Simulation summary

With hybrid DFT (HSE06), we obtain for Ca3Al3Ge2TaO14 (P321) a volume of 12.3 Å³/atom.
Calculations on Mg3C4H4Cl6 (P-1) with r2SCAN+rVV10 yield a volume of 14.9 Å³/atom.
Calculations on Bi₃Sr₅O₁₂ (P1̄, #2) with DFT (r2SCAN) yield a volume of 15.4 Å³/atom.
Calculations on CuGeSbTe (P3m1, #156) with r2SCAN+rVV10 yield a volume of 26.8 Å³/atom.
With DFT (r2SCAN), we obtain for Ti₃Mg₂Se₈ (P2₁3, #198) a volume of 23.8 Å³/atom.
Calculations on triclinic rubidium niobate with DFT (r2SCAN) yield a volume of 16.9 Å³/atom. Measurements on it find a volume of 17.24 Å³/atom (diffraction).
With r2SCAN+rVV10, we obtain for AlMn₃N (Pm3̄m, #221) a volume of 12.1 Å³/atom.
Calculations on Mg13Cu15Be5 (Cm) with DFT (r2SCAN) yield a volume of 14.0 Å³/atom.